[GGA-PBE] Ba2TiSnO6 (space group P4/mmm): V/N = 13.8 Å3/atom
[MACE-MPA-0 (machine-learned potential)] cuprite-type Ag₂O: V/N = 18.8 Å3/atom [lab value: volume = 17.98 Å³/atom (diffraction)]
[GGA-PBE] La₂OS₂ (space group Pnma, No. 62): V/N = 23.4 Å3/atom
[CHGNet 0.3.0+D3(BJ) (machine-learned potential)] K2ClBr (space group R-3m): V/N = 32.9 Å3/atom